First-principles data

formula, space group, case, theory, remark, result, experiment
ordered Mg0.4Zn0.6S0.2Se0.8, R3m, ε_biax = -1.6% in the (10-10) plane, HSE06, without LO-TO splitting, maximum zone-center phonon frequency (no LO-TO splitting) 344 cm^-1, -
AgPd2V, P4/mmm, -, HSE06, doubtful: it includes the strain energy of another functional's geometry, enthalpy of formation -0.21 eV atom⁻¹, -
CsCl-type CaO, -, -, HSE06, -, theoretical direct band gap 4.842 eV, "CaO (NaCl type, Fm-3m): smallest direct gap = 6.88 eV (single crystal, 2 K, direct gap at X point)"
Ti3Ge, Cmcm, -, AM05, doubtful: it includes the strain energy of another functional's geometry, enthalpy of formation -0.48 eV atom⁻¹, -
ordered BeHg2Te0.5Se2.5, Cm, -, r2SCAN, -, effective mass of electrons 0.08 m₀, -
AlB2-type MgB2, P6/mmm, -, PBEsol, -, enthalpy of formation -0.14 eV atom⁻¹, formation enthalpy = -55.66 kJ/mol (calorimetry)
InCuY, P-62m, -, PBEsol, -, density of electronic states g(E) within roughly 0.4 eV on either side of the Fermi level 0.514 states/eV per atom, -
ordered Mg0.5Zn0.5CuGa, P-3m1, at the lattice parameters of MgIr2ZnGa2, HSE06, -, theoretical band gap Eg 0.00 eV, -
Sr4SeSBr4, C2/m, -, rVV10, -, bulk modulus K 23 GPa, -
V6Pb2BaO18, C2, "[001], [010] shear strain component = +4.5%", r2SCAN, -, energy relative to the unstrained structure 2.033 meV/atom; τ_shear 0.958 GPa, -
Ta3W2Ru, P3m1, -, PBEsol, -, "C33 431.2 GPa; C44 125.0 GPa; intraband plasma frequency ωp (isotropic average) 5.415 eV; unscreened plasma energy in the basal plane 5.521 eV; ħω_p,c 5.197 eV; ⟨ρλ⟩ (orientational average) 11.24 10⁻¹⁶ Ω m²", -
chalcopyrite SnZnSb2, -, ε_biax = +1.2% in the (001) plane, PET-OMAD-S (machine-learned potential), without LO-TO splitting, maximum zone-center phonon frequency (no LO-TO splitting) 197 cm^-1, -
NiRu3Mo2, P3m1, "[11-20], [1-100] shear strain component = +0.75%", r2SCAN, -, lowest zone-center optical phonon frequency (negative if imaginary) 62.85 cm^-1, -
PbSn3S3Se, Pmmm, -, PET-OMat-S (machine-learned potential), -, mean atomic volume 26.2 Å³ per atom, -
CrPb2, I4/mmm, -, PBEsol, not the ground state, enthalpy of formation 0.51 eV atom⁻¹, -
Zn2Hg3MgS2Se4, P1, -, GW (G0W0@r²SCAN), -, theoretical band gap Eg 1.08 eV, -
Ta2WS5Te, P3m1, -, vdW-DF3-opt2, -, enthalpy of formation -0.94 eV atom⁻¹, -
HfZrO4, Pc, +0.5% biaxial strain in the (001) plane, HSE06+BSE, -, lowest direct exciton binding energy 0.604 eV; spectral position of the lowest-energy bright exciton 5.226 eV; refractive index at 589 nm including excitonic effects 2.301, -
Nb4GePN2, P-6m2, -, HSE06, -, lowest zone-center optical phonon frequency (negative if imaginary) 108.5 cm^-1, -
Ag3Mn3O4, R-3m, -, PBEsol, not the ground state, C44 5.29 GPa; largest on-site spin moment 3.615 μB, -
ordered GeS0.4Se0.6, I4/mmm, -, PBEsol, -, theoretical band gap Eg 0.00 eV, -
Sr2PtP, Amm2, -, HSE06, -, transverse elastic wave velocity in the polycrystal 2.029 km s⁻¹; elastic Debye temperature θD 225.8 K, -
GaIn5As2Sb4, C2, -, SOGGA, -, bulk modulus K 49 GPa, -
chalcopyrite MgSiAs2, -, under 1 GPa pressure, B1WC, -, theoretical direct band gap 1.853 eV, MgSiAs2 (I-42d) at ambient pressure: optical gap = 1.83 eV (at an unstated temperature)